Computed values

Cs1 I3 Ni1(10-10) slab (P63/mmc, No. 194), 6.8-Å-thick slab | HSE06 hybrid DFT (remark: not the ground state) | calculated band gap: 2.57 eV; vs experiment: bulk Cs1 I3 Ni1 (P63/mmc): optical gap 1.47 eV (powder, diffuse reflectance)
Ga1 In1 S2 Se1 (Cm, No. 8) | GGA-PBEsol | calculated band gap: 0.27 eV
Cl4 I1 Rb5 (C2/m, No. 12) | GW (G0W0 from PBE) | calculated band gap: 6.11 eV
CaZnP (C2/m), (110) surface, 11.2 Å film | BEEF-vdW | calculated band gap: 0.00 eV
Al3 Cu1 Ru1(110) slab (I4mm, No. 107), 8.8-Å-thick slab | r²SCAN+rVV10 | calculated band gap: 0.00 eV
Ge1 O1 Zr3(100) slab (Cmcm, No. 63), 3.5-Å-thick slab | r²SCAN+D3(BJ) | calculated band gap: 0.00 eV
Li1 O3 Ru1(001) slab (Pnma, No. 62), 10.0-Å-thick slab | HSE06 hybrid DFT (remark: doubtful) | calculated band gap: 0.42 eV
Li3 O4 Os1 (C2/m, No. 12) | r²SCAN+D3(BJ) (remark: not the ground state) | calculated band gap: 0.00 eV
Au5 Ge1 Zn4(110) slab (P4/mmm, No. 123), 4.5-Å-thick slab | HSE06 hybrid DFT | calculated band gap: 0.00 eV
ZrTi2Sn2Se10 (C2/m), sheet, 2 layers | rev-vdW-DF2 (remark: doubtful: the gap is so narrow that the bands may be crossed or inverted) | calculated band gap: 0.02 eV
LaYS3 (P21/m), (001) surface, 15.6 Å film | GGA-PBEsol | calculated band gap: 1.03 eV
As1 Ca1 Li1 (Pnma, No. 62) | HISS | calculated band gap: 2.15 eV
Cd2 S1 Se3 Te2 Zn4 (Cm, No. 8) | HSE06 hybrid DFT | calculated band gap: 1.80 eV
Cd3 Se4 Sn1(100) slab (I-42m, No. 121), 9.4-Å-thick slab | r²SCAN+D3(BJ) | calculated band gap: 0.18 eV
orthorhombic TiPd martensite(100) slab, 11.3-Å-thick slab | HSE12s | calculated band gap: 0.00 eV
Cu1 Hf1 Pd2(100) slab (I4/mmm, No. 139), 9.8-Å-thick slab | r2SCAN meta-GGA | calculated band gap: 0.00 eV
O10 Se1 Sn2 Te1 (C2, No. 5) | HSE06 hybrid DFT (remark: doubtful: two programs disagree under PBEsol) | calculated band gap: 3.19 eV
Hf3TiMo2C4N2 (C2) | GGA-PBEsol | calculated band gap: 0.00 eV
Ni3 Pd1(11-20) slab (R-3m, No. 166), 5.1-Å-thick slab | vdW-DF2 | calculated band gap: 0.00 eV
Hg1 Mg3 Se2 Te2 (Amm2, No. 38) | TASK | calculated band gap: 1.88 eV
rock-salt InSe (Fm-3m), (001) surface, 17.4 Å film | HSE06 hybrid DFT | calculated band gap: 0.00 eV; vs experiment: bulk InSe (ε and β): band gap 1.25 eV (298 K, direct, approximate)
Mg3 Pd4 Ta1 (P4/mmm, No. 123) | GGA-PBEsol | calculated band gap: 0.00 eV
In2AlP3 (Cmc21), (110) surface, 8.0 Å film | r²SCAN+rVV10 | calculated band gap: 2.14 eV
Cd6 Mn1 (Cmcm, No. 63) | PBEsol+DMFT | calculated band gap: 0.00 eV